crystal; space group; system; experiment; theory; remark; result
Ra2LaPO6; Fm-3m, cubic; -; -; r²SCAN; -; static dielectric constant κ 22.5
Sr2PtAl; R3m; -; -; GGA-PBEsol; -; "N(E) within ~0.2 eV of EF 0.827 states/eV per atom; average Fermi velocity 4.082 10⁵ m/s; shear modulus (VRH average) 6.62 GPa; polycrystalline Young's modulus (Hill) 18.31 GPa; elastic modulus C11 51.34 GPa; elastic modulus C12 37.98 GPa"
LaCuSnS3; P21/m; -; -; GGA-PBEsol; -; calculated VBM–CBM gap 1.20 eV
Ba4O3 (barium oxide); P-43m, cubic; +3.6% biaxial strain in the (111) plane, other dimensions held; -; MACE-MPA-0 (machine-learned potential); without LO-TO splitting; ω_max(Γ) 281 1/cm
Ti2SnS6 (titanium tin sulfide); P-3m1, trigonal; -; -; PBEsol+SOC; -; calculated Eg (direct) 0.428 eV
BaIrBr6; R-3m; -; -; DFT-LDA; -; compression modulus 48 GPa
ScTa2Fe3; P4/mmm; -; -; GGA-PBEsol; -; calculated VBM–CBM gap 0.00 eV
BaSrCdAs2; Cmc21; -1% biaxial strain in the (001) plane; -; PET-OMat-S (machine-learned potential); -; average volume per atom 31.0 Å3/atom
TiCu2Al intermetallic; Fm-3m, cubic; +1.5% uniaxial strain along [110]; unstrained TiCu2Al (Fm-3m): volume 13.66 Å³/atom (diffraction); HISS; -; average volume per atom 13.5 Å3/atom
B5P2AsBi2; C2; at 20 GPa; -; GW (G0W0 from r2SCAN); -; calculated VBM–CBM gap 1.47 eV
AgZn2Ga; R3m; +2.25% shear strain between [1-100] and [11-20]; -; r²SCAN; -; "N(E) within ~0.2 eV of EF 0.263 states/eV per atom; average Fermi velocity 10.36 10⁵ m/s; strain-induced change in total energy 0.483 meV/atom; shear stress component 0.368 GPa"
Hf2TlN (hafnium thallium nitride); P63/mmc, hexagonal; -; -; MS1; -; average volume per atom 16.7 Å3/atom